First-principles data

HISS gives SrPt₃Zn₂ (P6/mmm) a calculated energy gap of 0.0 eV.
PBEsol predicts that Sc₄ZrRh (P4/mmm) has a lowest zone-centre optic mode frequency (negative when imaginary) of 71.73 cm⁻¹, a phonon-limited in-plane resistivity ρab at room temperature of 58.78 μΩ cm, a c-axis ρe-ph at room temperature of 90.71 μΩ cm, an electron-phonon coupling constant λ of 0.485 and an electron mean free path at room temperature of 2.628 nm.
In experiments on unstrained PdTe2 (C6, P-3m1), the band gap is 0 eV (a metal, no gap). LDA (VWN) gives merenskyite (PdTe₂) (ε_[0001] = -1.5%, uniaxial) a calculated energy gap of 0.0 eV.
r²SCAN gives La₆N₂O₂Se₃S (Cm) a direction-averaged optical dielectric constant of 5.905 and an isotropically averaged refractive index n(λ → ∞) of 2.430.
PBEsol gives WMoN₂ (P3m1) a formation energy of -0.3 eV atom⁻¹.
SevenNet-l3i5 (machine-learned potential) predicts that KLi₂F₃ (I4/mmm) has a formation energy of -2.9 eV atom⁻¹.
r2SCAN+D3(BJ) predicts that SnPtS₄ (P3̄m1) (ε_[11̄00] = +4.5%, uniaxial) has a strain energy Es of 18.55 meV/atom and a uniaxial stress σ (positive in tension) of 6.395 GPa.
optB88-vdW gives BaHOI (P63mc) an effective mass of electrons of 0.34 m_e.
PBEsol predicts that MgZnSeS (P1) (+1.2% biaxial strain in the (001) plane) has an ε(0) of 10.
PBEsol predicts that Lu4Te5S (Pm) (remark: doubtful) has an ε(0) of 18.
HSE06 predicts that ZrCu₂Sn (P6₃/mmc) (remark: doubtful: it includes the strain energy of another functional's geometry) has a formation energy of -0.3 eV atom⁻¹.
PBEsol gives LiAg3I4 (I-42m) a lowest zone-centre optic mode frequency (negative when imaginary) of 27.33 cm⁻¹, a direction-averaged optical dielectric constant of 4.791, an isotropically averaged refractive index n(λ → ∞) of 2.189 and a double refraction (ne − no) of -0.001.
MACE-MPA-0+D3(BJ) (machine-learned potential) gives ScGaO₃ (R3̄c) (remark: doubtful: the cell is unstable against strain in DFT) a C11 of 150.5 GPa, a C12 of 385.7 GPa, a C13 of 98.37 GPa, a C33 of 234.6 GPa and a C44 of 57.69 GPa.
PBEsol gives Mg₂CoPtCu₄ (I4/mmm) (remark: not the ground state) a transverse wave speed cT in a polycrystalline solid of 2.646 km/s and a Debye temperature (elastic) of 375.1 K.
Experiment gives unstrained WS2 (P63/mmc) a volume of 17.68 Å³/atom (diffraction). GFN1-xTB (tight binding) gives 2H-WS₂ (P6₃/mmc) (ε_[11̄00] = -4.5%, uniaxial) (remark: doubtful: it relaxed to a cell whose proportions differ from the given one's by over 8%) an atomic volume of 17 Å³/atom.
PET-MAD-S 1.6 (machine-learned potential) predicts that LiYRhAs (F4̄3m) has a formation energy of -0.8 eV atom⁻¹.
PBEsol predicts that TaNb₃V₂C₃ (P3m1) has a formation energy of -0.5 eV atom⁻¹.
PBEsol predicts that La2AsS (P4/mmm) has a bulk modulus B0 of 80 GPa.
r²SCAN predicts that TaRu2Pt (I-4m2) has a room-temperature resistivity of 19 μΩ cm.
r²SCAN predicts that CsSbCl₆ (R3̄) (under biaxial strain of +2.4% in the (0001) plane) has an atomic volume of 32 Å³/atom.
r²SCAN predicts that FrKF₂ (R3̄m) (under biaxial strain of -1.2% in the (0001) plane) has an ε(0) of 8.
r2SCAN+D3(BJ) predicts that SiH₃I (Pmn2₁) has a lowest zone-centre optic mode frequency (negative when imaginary) of 32.97 cm⁻¹.
HSE06 predicts that MgGa₂GeN₄ (I4̄2m) (under uniaxial strain of -1.5% in the [001] direction, other dimensions fixed) (remark: without LO-TO splitting) has an ω_max(Γ) of 758 cm⁻¹.
r²SCAN predicts that Ti₄Ta₄SiGe₃ (Amm2) has a formation energy of -0.5 eV atom⁻¹.